First-principles data

1. yttrium sesquioxide (space group No. 167): PBEsol V/N 14.3 Å^3/atom [experiment: Y2O3 (Ia-3): volume = 14.81 Å³/atom (diffraction)]
2. Pd3Sb2Se2 (space group C2/m): PBE formation enthalpy -0.35 eV per atom